Computed values

pyrochlore yttrium hafnate (space group Fd-3m), -1% uniaxial strain along [001] | r2SCAN | calculated direct band gap: 3.846 eV
Mo1 Nb2 Si6 (space group Immm) | PBE | average volume per atom: 14.4 Å³ per atom
Co3 Fe4 Mn1 (space group P4/mmm) | PBEsol | mass density: 8.572 g/cm³ | nearest-neighbor distance averaged over all atoms: 2.424 Å | lattice parameter a: 2.798 Å | unit-cell edge length c: 11.26 Å | mean bond length between the Mn site and its 8 nearest neighbours: 2.420 Å
Al1 In3 N4 (space group R-3m) | r2SCAN | VRH shear modulus G: 114.8 GPa | Hill Young's modulus EH: 289.9 GPa | elastic stiffness coefficient c11: 365.4 GPa | elastic stiffness coefficient c12: 142.5 GPa | elastic stiffness coefficient c13: 96.54 GPa
TlBr, sheet | PBE | electron affinity: 2.42 eV
La2 O9 Sc3 Y1 (space group P4/mmm) | PBE | reciprocal of the direction-averaged inverse hole effective mass: 0.733 mₑ
WZ aluminum arsenide | GFN1-xTB (tight binding) | B0: 67 GPa; vs measured: AlAs (F-43m): bulk modulus 74 GPa (X-ray diffraction in a diamond anvil cell)
bismuth telluride chloride (space group P63mc), +0.8% biaxial strain in the (0001) plane | GW (G0W0 from LDA) | calculated energy gap: 1.66 eV; vs measured: unstrained BiTeCl (polar hexagonal layered, P63mc): band gap 0.7 eV (optical spectroscopy)
Cr3AgN (space group P-4m2) | PET-OMat-S (machine-learned potential) (remark: doubtful) | average volume per atom: 11.8 Å³ per atom
NbMoRu2 (space group P4/mmm), +1.5% biaxial strain in the (100) plane, other dimensions held | MS2 | calculated energy gap: 0.00 eV
Al5 Cu3 (space group Pm) | PBE | shortest bond length from Al to its first coordination sphere: 2.565 Å | longest Al bond length in the first coordination shell: 2.956 Å
Ga1 H1 O2 (space group P213) | r2SCAN | calculated energy gap: 2.98 eV; vs measured: Ga1 H1 O2 (α, orthorhombic, Pnma): optical gap 5.27 eV (direct allowed, sol-gel film on quartz annealed at 300 C, UV-VIS absorption)
Ga3 P8 V3 (space group P-6) | PBEsol | formation energy: -0.02 eV/atom
Cu2InAlO4 (space group P-31m) | PBE | reciprocal of the direction-averaged inverse hole effective mass: 3.374 mₑ | energy relative to the ordered P-3m1 structure: -50.84 meV atom⁻¹
Br1 Cl2 Cs1 Sn1 (space group P4/mmm) | r2SCAN | average volume per atom: 36.3 Å³ per atom
CdHgS2 (space group R3m) | Stillinger-Weber (force field) | average volume per atom: 25.0 Å³ per atom